* CuBr (#225): r²SCAN + SOC valence-band spin-splitting energy 0.00 meV, linear spin-splitting coefficient for holes 0.00 eV Å, magnitude of the conduction-band spin splitting 0.00 meV, spin-splitting coefficient α for conduction electrons 0.00 eV Å
* CdIn$_{2}$Br$_{2}$Cl$_{2}$ (#12): r²SCAN+rVV10 volume per atom 30.4 Å³ per atom
* CaAuInAl (#12): DFT-r2SCAN plasma frequency 4.41 eV, √⟨v_F²⟩ 7.21 ×10⁵ m/s, figure of merit ρ$_{0λ}$ 19.8 ×10⁻¹⁶ Ω m², minimum plasma energy ħω_p 3.94 eV, largest principal value of ω$_{p}$ 5.13 eV, resistivity–mean free path product along the best axis 15.4 ×10⁻¹⁶ Ω m²
* Sc$_{6}$AlSn$_{2}$ (#189): DFT-r2SCAN electron occupation of the 3d subshell per scandium atom 1.8, occupied Sc 3d band center relative to the Fermi level -1.29 eV, electron occupation of the 3p subshell per aluminum atom 2.9, occupied Al 3p band center relative to the Fermi level -1.68 eV, electron occupation of the 5s subshell per tin atom 1.4, occupied Sn 5s band center relative to the Fermi level -7.64 eV
* SrAuGe$_{2}$ (#63): DFT-r2SCAN Au–Ge nearest-neighbor distance 2.53 Å, Sr–Au nearest-neighbor distance 3.39 Å
* Pd$_{3}$AuP$_{8}$ (#148): DFT-r2SCAN free-carrier plasma energy without interband screening 2.78 eV, unscreened plasma energy (minimum over polarisation directions) 2.67 eV, position of the lowest plasmon resonance 20.23 eV, solar absorptivity of the opaque material 48 %, daylight transmittance of a 10 nm film 16 %, spectral width of the hyperbolic regime 0.00 eV
* CeAc2CuS5 (Cmc21): DFT-r2SCAN volume per atom 24.4 Å³ per atom
* VCr$_{5}$Ge$_{2}$ (#115): DFT-r2SCAN mean Bader atomic volume of vanadium 9.9 Å^3, mean Bader atomic volume of chromium 11.0 Å^3, mean Bader atomic volume of germanium 15.4 Å^3
* Ti$_{9}$InGa$_{2}$ (#123): DFT-r2SCAN ⟨q$_{Bader}$⟩(Ti) 0.56 e, ⟨q$_{Bader}$⟩(In) -1.63 e, ⟨q$_{Bader}$⟩(Ga) -1.69 e
* AlTaO$_{4}$ (#65): DFT-r2SCAN volume per atom 10.3 Å³ per atom; vs expt.: AlTaO4 (C2/m): volume = 11.73 Å³/atom (diffraction)
* Ba$_{3}$MgSn (#14): DFT-r2SCAN mean Bader atomic volume of barium 36.5 Å^3, mean Bader atomic volume of magnesium 47.1 Å^3, mean Bader atomic volume of tin 59.2 Å^3
* HfGa (#141): DFT-r2SCAN shear modulus G 87.2 GPa, Young's modulus E 215 GPa, transverse contraction ratio 0.23, D$_{calc}$ 11.2 g/cm³, bulk modulus −V(∂P/∂V) 133 GPa, universal anisotropy index A^U 0.51
* PrScO$_{3}$ (#62): DFT-HSE06 (remark: 4f levels left out) calculated min. direct gap 6.09 eV; vs expt.: band gap = 4.74 eV
* Sr$_{2}$NiP$_{2}$ (#12): DFT-r2SCAN ρ × λ (worst axis) 237 ×10⁻¹⁶ Ω m²
* PbAs2O6 (P-31m): DFT-r2SCAN mean Bader atomic volume of lead 22.0 Å^3, mean Bader atomic volume of arsenic 6.0 Å^3, mean Bader atomic volume of oxygen 13.4 Å^3
* C$_{14}$H$_{14}$CuN$_{4}$O$_{6}$ (#2): r²SCAN+rVV10 shifted to the HSE06 gap direct absorption onset at α = 1 μm⁻¹ 3.06 eV, calculated onset energy in excess of the band gap E$_{g}$ 0.42 eV, direct absorption onset at α = 10 μm⁻¹ 3.94 eV, direct absorption coefficient at 589 nm 0.00 per μm, maximum theoretical PV efficiency for a 0.5-micrometer-thick absorber (direct absorption only) 3.0 %